[DFT-r2SCAN] B2 AgZn: K_0 = 109 GPa
[DFT-PBEsol] ErCu₂In in Fm3̄m, #225: K_0 = 102 GPa
[r2SCAN+rVV10] La₂CdIn₅ in I4/mmm, #139: K_0 = 59 GPa
[DFT-r2SCAN] YAu₆Si₂ in P4/mmm, #123: K_0 = 131 GPa
[DFT-r2SCAN] LaHo2S4 in Cmcm: K_0 = 81 GPa
[r2SCAN+U+rVV10] Li₃Mn₂Cl₈ in P2/c, #13: K_0 = 22 GPa
[DFT-r2SCAN] SrCaPd in P2₁/c, #14: K_0 = 28 GPa
[DFT-r2SCAN] Pt₅Se₄ in I4/m, #87: K_0 = 108 GPa
[DFT-r2SCAN] Sc₂Ti₂O₇ in C2/m, #12: K_0 = 147 GPa
[r2SCAN+rVV10] magnesite (MgCO₃) in R3̄c, #167: K_0 = 122 GPa [lab value: bulk modulus 111 GPa (calcite-type rhombohedral, single crystal, single-crystal XRD under pressure)]
[DFT-r2SCAN] Na6TeO6 in R-3: K_0 = 46 GPa
[r2SCAN+rVV10] Mg₆GaGe₂ in Immm, #71: K_0 = 53 GPa
[DFT-r2SCAN] iseite (Mn₂Mo₃O₈): K_0 = 173 GPa
[r2SCAN+rVV10] SrIn₂P₂ in P6₃/mmc, #194: K_0 = 59 GPa
[r2SCAN+U] Bi₂NiO₆ in P312, #149: K_0 = 141 GPa
[r2SCAN+U] NiCrO₄·H₂O in C2/c, #15: K_0 = 47 GPa
[r2SCAN+rVV10] Li₃AgS₂ in Ibam, #72: K_0 = 43 GPa
[DFT-r2SCAN] W2SbAs3O12 in Pm: K_0 = 62 GPa
[DFT-r2SCAN] Ba5Ag6 in Cmmm: K_0 = 24 GPa
[r2SCAN+rVV10] RbSF₅ in Pnma, #62: K_0 = 20 GPa
[DFT-r2SCAN] Y₄MgIr in F4̄3m, #216: K_0 = 58 GPa
[r2SCAN+rVV10] BaY2O2 in I4/mmm: K_0 = 36 GPa
[DFT-r2SCAN] Sr₃Ge₆O₉N₄ in P3, #143: K_0 = 72 GPa
[DFT-r2SCAN] Li2Pd2Ge in R-3m: K_0 = 95 GPa
[DFT-r2SCAN] Zn₅TeSe₄ in I4̄, #82: K_0 = 62 GPa
[DFT-r2SCAN] DyAlCO in P63mc: K_0 = 167 GPa
[DFT-r2SCAN] Mg₅VRh₆ in Cmmm, #65: K_0 = 141 GPa
[DFT-r2SCAN] TaAu₄ in I4/m, #87: K_0 = 184 GPa
[r2SCAN+U] Mn2CrSbO6 in R3: K_0 = 165 GPa
[DFT-PBEsol] FeCoSn₂ in P2/m, #10: K_0 = 131 GPa
[DFT-PBEsol] Cr₃SiB₄ in Pmmm, #47: K_0 = 296 GPa
[r2SCAN+rVV10] Sr₂GaGeP in Cmc2₁, #36: K_0 = 44 GPa